Computed values

Task: estimate the DFT-r2SCAN result for RaSb2O6 [P-31m] (+3% biaxial strain in the (0001) plane, other dimensions held).
Answer: energy relative to the unstrained cell 25.78 meV/atom and mean in-plane stress, positive in tension 8.205 GPa

Task: estimate the DFT-HSE06 result for Y4H11F [No. 8] (remark: doubtful: it includes the strain energy of another functional's geometry).
Answer: formation energy -1.0 eV per atom

Q: What does OFR2 give for ZrNbInC [P-3m1]?
A: The density of states within about 0.2 eV of the Fermi level is 0.325 states/eV per atom.

Task: estimate the BLYP result for Nb2WMo [Fm-3m].
Answer: computed band gap 0.0 eV

Task: estimate the LDA (VWN) result for BiBr3 (bismuth tribromide) [No. 148].
Answer: mean electron effective mass 0.69 electron masses

Q: What does PET-MAD-S 1.6 (machine-learned potential) give for Pd2Fr2Br3Cl3 [No. 166]?
A: The formation energy is -1.3 eV per atom.

Q: What does WC give for Ga2Cu3Pt2 [No. 160]?
A: The density of states within about 0.2 eV of the Fermi level is 0.401 states/eV per atom.

Q: What does DFT-PBEsol give for Sc3InN4 [No. 160]?
A: The volume is 15 Å³ per atom.

Q: What does DFT-r2SCAN give for InPt2Cr [No. 123] (+1.2% biaxial strain parallel to (001))?
A: The strain normal to the (001) plane is -1.513 %.

Q: What does TASK give for GeSe2 (germanium diselenide) [No. 122] (+2.4% biaxial strain parallel to (001))?
A: The mean electron effective mass is 0.88 electron masses.

Task: estimate the Stillinger-Weber (force field) result for Zn6CdTe7 [No. 160].
Answer: elastic constant C44 17.69 GPa, Poisson's ratio (Hill average) 0.323, longitudinal speed of sound in a polycrystal 3.686 km/s, transverse speed of sound in a polycrystal 1.886 km/s and elastic Debye temperature 204.4 K

Q: What does DFT-PBEsol give for Nb3Sb2 [No. 166]?
A: The formation energy is -0.2 eV per atom.

Q: What does DFT-PBEsol give for NiLi4N2 [No. 71] (remark: not the ground state)?
A: The bulk modulus is 50 GPa.

Q: What does DFT-PBEsol give for GaSn [P-6m2]?
A: The formation energy is 0.0 eV per atom.

Task: estimate the DFT-HSE06 result for AgY3O [No. 127].
Answer: computed band gap 0.0 eV

Q: What does DFT-r2SCAN give for AlV2O6 [No. 12] (remark: doubtful: the average over energy may be far from the value at the Fermi level itself, and can even change the other way)?
A: The density of states within about 0.2 eV of the Fermi level is 0.272 states/eV per atom.

Q: What does AM05 give for ZrTe [P-6m2] (+1.5% uniaxial strain along [1-100]) (remark: doubtful: the average over energy may be far from the value at the Fermi level itself, and can even change the other way)?
A: The density of states within about 0.2 eV of the Fermi level is 0.173 states/eV per atom.

Task: estimate the DFT-r2SCAN result for B2 AuTi (pressure: 5 GPa).
Answer: lattice constant a 3.225 Å, density 12.12 g/cm³, mean distance to the nearest neighbour 2.793 Å, shortest distance from Ti to its first shell of neighbours 2.793 Å, longest distance from Ti to its first shell of neighbours 2.793 Å and change in volume -3.106 %
As measured, AuTi (Pm-3m) at ambient pressure has a = 3.254 Å (diffraction).

Q: What does DFT-PBEsol give for AuSi4As2 [No. 12]?
A: The computed band gap is 0.0 eV.

Task: estimate the DFT-HSE06 result for Ta7Co [Pm-3].
Answer: computed band gap 0.0 eV

Q: What does PBEsol+DMFT give for Ni7Ta [No. 225] (under uniaxial strain of -3% in the [110] direction)?
A: The largest lasting moment of a d shell in the paramagnet is 0.346 μB, the largest instantaneous moment of a d shell is 1.055 μB and the mass enhancement of the quasiparticles is 1.739.

Q: What does HSE06+D3(BJ) give for C8H12O4 [No. 2] (pressure: 6 GPa)?
A: The volume is 7 Å³ per atom.
When C8H12O4 (P-1) at ambient pressure is measured, the volume is 8.54 Å³/atom (298 K, diffraction).

Q: What does DFT-HSE06 give for PbCuLa [No. 186] (ε_biax = +1.5% in the (10-10) plane, all other strains zero)?
A: The computed band gap is 0.0 eV.

Q: What does DFT-PBEsol give for HfZr2Pd4As4 [Pm] (+2.25% uniaxial strain along [001], other dimensions held)?
A: The energy relative to the unstrained cell is 6.702 meV/atom and the uniaxial stress, positive in tension is 5.289 GPa.